Task: estimate the DFT (r2SCAN) result for the (01-11) hexagonal lanthanum oxysulphide surface in P-3m1, No. 164.
Answer: ionization energy 4.99 eV

Q: What does DFT (r2SCAN) give for Ir32O in P-43m (no spin)?
A: The formation energy is 0.06 eV per atom.

Q: What does r2SCAN+rVV10 give for Ag2GeTeS2 in Imm2, No. 44?
A: The volume is 24.8 Å³ per atom.

Q: What does G0W0 with the Bethe-Salpeter equation (from r2SCAN) give for monoclinic dilithium carbonate?
A: The energy of the lowest direct exciton by G0W0 and the Bethe-Salpeter equation is 6.18 eV and the theoretical binding energy of the exciton that the optical gap counts is 3.55 eV.

Task: estimate the DFT (r2SCAN) result for Ca4ZrN4 in P-1.
Answer: volume 17.0 Å³ per atom

Task: estimate the DFT (r2SCAN) result for a neutral N vacancy in Zn2GaPN4 in I-4.
Answer: change of the net moment by a vacancy 1 μB

Task: estimate the DFT (r2SCAN) result for the (110) Co2GaGe surface in Fm-3m, No. 225.
Answer: work function 4.62 eV

Experiment gives SnTe (rock salt, Fm-3m) a band gap of 0.18 eV.
Task: estimate the hybrid DFT (HSE06) result for SnTe in R3m.
Answer: theoretical band gap 0.34 eV

Q: What does derived from a search for surface states (r2SCAN+rVV10) give for CuSe3Br in Pmna, No. 53 (remark: may differ on a face or cut of like energy)?
A: The share of the crystal's semilocal gap that the face keeps is 99 %.

Task: estimate the hybrid DFT (HSE06) result for silver pyrotungstate (Ag2W2O7) in P-1, No. 2.
Answer: theoretical band gap 2.86 eV

Task: estimate the r2SCAN, against HSE06's band edges result for P_S in Ag2CdGeS4 in Pna21, No. 33.
Answer: defect's donor level, below the conduction-band bottom 1.74 eV, defect's deepest level, from the nearer band edge 0.97 eV and dopant acceptor level above the valence-band top 1.04 eV

Q: What does DFT (r2SCAN) give for dicobalt nitride (Co2N) in Pnnm, No. 58 (anion: N)?
A: The energy of hydrolysis to NH3 is -0.18 eV per H₂O.

Q: What does r2SCAN+U give for the (010) surface of Sr15Co8SnNb8O48 in C2 (no spin) (remark: may be polar)?
A: The surface energy is 1.38 J/m².

Q: What does DFT (r2SCAN) give for Lu3PbC2 in P63/mmc, No. 194 (remark: the magnetic order is undecided)?
A: The magnetic moment is 0.08 μB per atom.

Task: estimate the r2SCAN+rVV10 result for lithium trichlorostannate (LiSnCl3) in R-3, No. 148.
Answer: magnetic moment 0.00 μB per atom

Task: estimate the r2SCAN+rVV10 result for KIn2Sb2 in P63/mmc, No. 194.
Answer: bulk modulus 29 GPa